Computed values

* MoP (I41md): GGA-PBEsol (remark: without LO-TO splitting) highest phonon wavenumber at q = 0 (without LO–TO splitting) 438 1/cm [experimental value: MoP (P-6m2): highest zone-centre phonon 409 cm⁻¹ (single crystal, Raman at room temperature)]
* fluorite-type AuIn2, +0.5% uniaxial strain parallel to [001]: GGA-PBEsol near-Fermi-level density of states (DOS, window half-width ≈ 0.2 eV) 0.343 states/eV per atom, average Fermi velocity 11.56 10⁵ m/s, intraband plasma frequency ωp (isotropic average) 7.369 eV, intraband plasma energy for polarisation parallel to the basal plane 7.343 eV, ωp ∥ c 7.420 eV, (ρλ)_avg over directions 11.19 10⁻¹⁶ Ω m²